Benchmark for Na2Th(PO4)2 (C2/c)

Volume
- lab: 12.34 Å³/atom (diffraction)
- calculated, DFT-r2SCAN: 12.49 Å³/atom